Calculated properties

Task: estimate the SevenNet-0 (machine-learned potential) result for Ga5PAsSb3 (space group R3m) (on the lattice of Al5PAsSb3) (remark: without LO-TO splitting).
Answer: top zone-centre optical mode 317 cm^-1

Task: estimate the HSE06+D3 result for GeF4 (space group I-43m) (at 4 GPa) (remark: without LO-TO splitting).
Answer: top zone-centre optical mode 766 cm^-1

Q: What does DFT-r2SCAN give for AuGaSe2 (space group I-42d)?
A: The cell volume per atom is 25 A^3/atom.

Task: estimate the DFT-PBEsol result for SnPbHf2O6 (space group R3m).
Answer: low-frequency dielectric constant 33

Q: What does vdW-DF2 give for BaPbSO6 (space group P312)?
A: The calculated lowest direct bandgap is 1.008 eV.

Q: What does DFT-r2SCAN give for VGa2F4 (space group I4/mmm) (remark: without LO-TO splitting)?
A: The top zone-centre optical mode is 570 cm^-1.

Task: estimate the DFT-r2SCAN result for TaPd (space group P4/nmm) (ε_biax = -3% in the (001) plane).
Answer: lattice strain Δd/d_0 of the (001) planes 4.348 %

Q: What does PET-OMat-S (machine-learned potential) give for ScAl2N3 (space group I-4m2) (uniaxial [100] strain of -2.25%)?
A: The mean phonon thermal conductivity κ_ph at a temperature of 300 K is 94.38 W m-1 K-1, the lattice contribution to the thermal conductivity normal to the c axis at room temperature is 116.3 W m-1 K-1 and the mean κ_lat of the monoisotopic crystal at room temperature is 94.46 W m-1 K-1.

Task: estimate the GAM result for RbBe4As3 (space group P4/mmm).
Answer: heat of formation 0.3 eV per atom

Task: estimate the MS-PBEl result for ordered Mg1.5Zn0.5Au (space group Cmmm).
Answer: electronic DOS in a window of about ±0.2 eV centered on the Fermi energy 0.278 states/eV per atom

Task: estimate the DFT-PBEsol result for CdZn5S6 (space group Pmm2) (remark: without LO-TO splitting).
Answer: top zone-centre optical mode 333 cm^-1

Q: What does HISS give for Y4Rh3Pd (space group P4/mmm)?
A: The cell volume per atom is 20 A^3/atom.

Q: What does DFT-PBEsol give for CaFe2HfO6 (space group R3) (remark: not the ground state)?
A: The electronic DOS in a window of about ±0.4 eV centered on the Fermi energy is 0.485 states/eV per atom, the spin polarisation in the vicinity of the Fermi level is -91.38 % and the max. atomic spin moment m_s is 3.456 μB.

Task: estimate the DFT-HSE06 result for Fr2TlScCl6 (space group Fm-3m).
Answer: frequency of the lowest Γ-point optical mode (negative values denote imaginary frequencies) -26.42 cm^-1

Q: What does DFT-HSE06 give for Nb4N4S3O (space group P1)?
A: The calculated VBM–CBM gap is 0.0 eV.

Task: estimate the DFT-HSE06 result for Cd4PbS4Se (space group R3m) (on the lattice of Cd4HgS4Se).
Answer: calculated VBM–CBM gap 1.9 eV

Q: What does DFT-PBEsol give for AgAlTe2 (space group P-4m2)?
A: The Debye temperature Θ_D from the average sound velocity is 188.0 K.

Q: What does DFT-r2SCAN give for ordered CsCl0.25Br0.75 (space group Pm-3m) (cell parameters taken from Fr4ClBr3)?
A: The average nearest-neighbor distance is 3.701 angstrom and the average nearest-neighbor distance at the 6-coordinate Cs site is 3.701 angstrom.

When Al2O3 (R-3c) is measured, the volume is 8.49 Å³/atom (298 K, diffraction).
Task: estimate the rSCAN result for Al2O3 (space group P63/mmc).
Answer: cell volume per atom 9 A^3/atom

Task: estimate the DFT-PBEsol result for Ta2AgAl (space group I4/mmm).
Answer: ρλ figure of merit for c-axis transport 19.45 10⁻¹⁶ Ω m² and Hill-averaged Poisson ratio 0.380

Task: estimate the DFT-r2SCAN result for SrGeF (space group R-3m) (remark: doubtful).
Answer: low-frequency dielectric constant 14

Task: estimate the MACE-MPA-0 (machine-learned potential) result for Ti3C2 (space group R-3m).
Answer: heat of formation -0.8 eV per atom

Task: estimate the DFT-PBEsol result for ordered MgS0.25Se0.5Te0.25 (space group R3m) (remark: without LO-TO splitting).
Answer: top zone-centre optical mode 368 cm^-1

Task: estimate the DFT-r2SCAN result for CsCaLaBr6 (space group P312).
Answer: a 7.649 angstrom, lattice constant c 7.838 angstrom, D_calc 3.308 g/cm3 and average nearest-neighbor distance 2.992 angstrom